[SevenNet-0+D3(BJ) (machine-learned potential)] CBrN [R3m, rhombohedral]: bulk modulus B = 13 GPa
[r2SCAN meta-GGA] ilmenite-type ZnTiO3 [R-3], +3% biaxial strain in the (0001) plane, other dimensions held: strain energy = 27.87 meV atom⁻¹, avg. in-plane stress (+ = tension) = 13.77 GPa
[evGW0@r²SCAN] titanium oxide TiO₂ [P6₃/mmc, hexagonal]: computed E_gap = 6.47 eV [lab value: TiO2 (anatase, I41/amd): band gap = 3.3 eV (298 K, stated as direct)]
[rVV10] C₂H₆Hg₂O₆S₂ [C2/c, monoclinic], at 6 gigapascals: volume per atom = 10.5 Å3/atom
[r2SCAN meta-GGA] sodium platinum sulfide Na₂PtS₂ [Immm, orthorhombic], +1.6% strain along the [010] axis, no transverse cell relaxation (remark: doubtful): CBM effective mass = 0.43 m0
[r2SCAN meta-GGA] Ge₄SSe₂Te [R3m, rhombohedral]: ΔE_f = -0.12 eV/atom
[DFT (PBEsol)] Al₆AsN₅ [P31m, trigonal] (remark: doubtful): hole eff. mass (directional harmonic avg.) = 1.618 m0
[OFR2] lithium ruthenium oxide Li₂RuO₃ [Immm, orthorhombic]: computed E_gap = 0.00 eV [lab value: Li2RuO3 (monoclinic dimerized honeycomb (valence bond crystal), P21/m): band gap = 0.11 eV (single crystal, 300 K, infrared reflectance with Tauc-Lorentz fit)]